DFT results

* Eu₃In intermetallic [P6₃/mmc]: r²SCAN+rVV10 net spin moment 5.53 μB per atom
* Rb₂LiVO₄ (rubidium lithium vanadium oxide) [Cmc2₁]: r²SCAN volume per atom 16.9 Å^3/atom [experiment: volume 17.05 Å³/atom (diffraction)]
* NiIrGe₂ (nickel iridium germanide) [Pmn2₁], (111) surface, slab: large: RPBE RPBE adsorption energy of H -0.56 eV, RPBE adsorption energy of S -1.271 eV, RPBE adsorption energy of H relative to that of S 0.71 eV
* FePd23Sb12Te12 [R3]: r²SCAN K0 105 GPa
* Li₂₄Nb₇WO₂₈ (lithium niobium tungsten oxide) [P1]: r²SCAN formation energy per atom -2.40 eV atom⁻¹
* Sr₂₄CrW₇O₄₈ (strontium chromium tungsten oxide) [P1̄]: r²SCANh volume per atom 14.1 Å^3/atom
* ZrCoAs (zirconium cobalt arsenide) [Pnma]: r²SCAN formation energy per atom -0.86 eV atom⁻¹
* corundum-type Mg₄Ta₂O₉: QSGW lowest direct quasiparticle bandgap at the QSGW level 8.22 eV